DFT results

Hf4CN3 (P4/mmm); r²SCAN; V/N: 11.8 Å^3/atom
α-MgCl2 (R-3m); r2SCAN+rVV10; V/N: 22.1 Å^3/atom; vs expt.: volume 21.88 Å³/atom (diffraction)